ZrN, (10-10) film, about 8 Å thick, with Hf for the outermost Zr
functional: DFT (LDA)
work function: 3.87 eV

HfSi, (100) film, about 10 Å thick, with Zr for the outermost Hf
functional: DFT-PBEsol
work function: 2.73 eV

IrCoGeSi, (100)-oriented film, film thickness ~14 Å, plane indexed on the ordered lattice, Ta replacing the outermost Ge atoms
functional: DFT-PBE
work function: 4.07 eV

galena (lead monosulfide) in Fm-3m, (110)-oriented surface, thickness t = 6.4 Å
functional: DFT-PBEsol
work function: 4.20 eV
lab value: PbS (Fm-3m): work function 4.8 eV

TaS2 (tantalum disulphide), I_S defect in a sheet, 1 of 24 replaced
functional: RPBE
remark: doubtful
work function: 5.77 eV

CrSi2 (chromium disilicide) in I4/mmm, (110)-oriented surface, thickness t = 6.5 Å
functional: DFT-PBEsol
remark: doubtful
work function: 4.35 eV
lab value: CrSi2 (P6222): work function 3.78 eV

MoSn2 in P6222, (0001) surface, 12.3 Å film
functional: DFT-PBE
work function: 4.35 eV

MnCu in R-3m, (10-10)-oriented surface, thickness t = 3.5 Å
functional: DFT-PBEsol
remark: doubtful
work function: 4.68 eV

WRuN in P4/nmm, (100)-oriented surface, thickness t = 7.0 Å
functional: DFT-r2SCAN
work function: 4.58 eV

H-phase Ti2AlC, (11-20)-oriented surface, thickness t = 7.7 Å
functional: DFT-PBE
work function: 3.19 eV

MoPt2-type VPt2, (010)-oriented surface, thickness t = 3.8 Å
functional: DFT (LDA)
work function: 5.86 eV

Y2Sc2Si3 in P-6m2, (11-20)-oriented surface, thickness t = 11.8 Å
functional: DFT-PBEsol
work function: 3.78 eV

Si2CGe in P-4m2, (100) surface, 5.2 Å film
functional: DFT-PBEsol
remark: doubtful
work function: 4.70 eV

trigonal tellurium in P3_121, (0001)-oriented surface, thickness t = 11.9 Å
functional: DFT-PBE
work function: 5.37 eV
lab value: Te (P3121): work function 4.95 eV

ordered W0.4Mo0.6 in C2/m, (100)-oriented surface, thickness t = 6.4 Å
functional: DFT-PBE
work function: 4.19 eV

ordered PtGe0.5Si0.5 in Pmn2_1, (100)-oriented surface, thickness t = 3.7 Å
functional: optB88-vdW
work function: 5.05 eV